Pb3F5I [Cmc2_1] by WC => calculated smallest direct gap 3.571 eV
LiS [P6_3/mmc] by PBE0 => calculated smallest direct gap 2.919 eV
TlSe-type TlInS2, applied [001]–[100] shear of +4.5% by DFT (LDA) => calculated smallest direct gap 0.508 eV [experiment: unstrained TlInS2 (monoclinic layered, C2/c): smallest direct gap 2.28 eV (300 K, optical measurements)]
rock salt NaF by DFT-r2SCAN => calculated smallest direct gap 7.366 eV [experiment: band gap 11.5 eV (approximate value)]
AlN, at a pressure of 10 GPa by GW (G0W0@PBE) => calculated smallest direct gap 6.231 eV [experiment: AlN (wurtzite, P63mc) at ambient pressure: band gap 6.2 eV (300 K, direct)]
RbLiTa2O6 [Pmm2], at the lattice parameters of KLiTa2O6 by HSE06@PBE => calculated smallest direct gap 4.181 eV
BAs, sheet by DFT-PBE => calculated smallest direct gap 0.760 eV
GeBiSbTe4 [I-4m2] by HSE03 (remark: doubtful: the step to a band edge, which was taken from another method's bands, may not hold here) => calculated smallest direct gap 0.223 eV [experiment: GeBiSbTe4 (trigonal, R-3m): band gap 0.2 eV]